Simulation summary

| Compound | Space group | Method | Result | experimental value |
|---|---|---|---|---|
| enargite-type Cu3PS4 | - | PBE+D3 | lattice constant a 7.164 Å; lattice constant b 6.255 Å; lattice constant c 6.015 Å | a = 7.289, b = 6.334, c = 6.083 Å (single crystal, 296 K, single-crystal XRD, on the paper's own axes) |
| BaIn2O4 (barium indium oxide) | P21/c | SCAN | lattice constant a 10.404 Å; lattice constant b 5.839 Å; lattice constant c 14.456 Å; cell angle β 110.06 degrees | - |
| RbPb2Cl5 (rubidium lead chloride) | P21/c | LDA | lattice constant a 8.785 Å; lattice constant b 7.741 Å; lattice constant c 12.203 Å; cell angle β 90.14 degrees | - |
| monoclinic CuF2 | P21/c | revTPSS | lattice constant a 3.362 Å; lattice constant b 4.557 Å; lattice constant c 5.331 Å; cell angle β 120.01 degrees | a = 3.294, b = 4.568, c = 5.358 Å (4.2 K, neutron powder diffraction, on the paper's own axes) |
| YCo3B2 (yttrium cobalt boride) | P6/mmm | MS2 | lattice constant a 5.032 Å; lattice constant c 2.938 Å | a = 5.021, c = 3.025 Å (diffraction) |
| cotunnite-type SrH2 | Pnma | B3LYP | lattice constant a 6.423 Å; lattice constant b 3.868 Å; lattice constant c 7.360 Å | a = 6.361, b = 3.857, c = 7.303 Å (293 K, diffraction, on the paper's own axes) |
| Cs2ZnSn3Se8 (cesium zinc tin selenide) | P212121 | r2SCAN+D4 | lattice constant a 7.867 Å; lattice constant b 12.753 Å; lattice constant c 18.501 Å | a = 7.815, b = 12.653, c = 18.375 Å (293 K, diffraction, on the paper's own axes) |
| Ti2Ag | I4/mmm | vdW-DF-cx | lattice constant a 2.901 Å; lattice constant c 11.872 Å | a = 2.95 Å (MoSi2 type (C11b)) |
| AlB2-type HoB2 | - | r2SCAN+D4 | lattice constant a 3.270 Å; lattice constant c 3.812 Å | a = 3.273 Å (AlB2 type) |
| K2WO4 (potassium tungsten oxide) | C2/m | PBE | lattice constant a 12.546 Å; lattice constant b 6.257 Å; lattice constant c 7.680 Å; cell angle β 116.17 degrees | a = 12.39, b = 6.105, c = 7.56 Å (crystal structure determination, on the paper's own axes) |
| LiAlO2 (lithium aluminum oxide) | P41212 | revPBE | lattice constant a 5.270 Å; lattice constant c 6.355 Å | a = 5.169, c = 6.268 Å (γ, tetragonal) |
| rocksalt BaO | - | BLYP | lattice constant a 5.650 Å | a = 5.539 Å (NaCl type, 298 K) |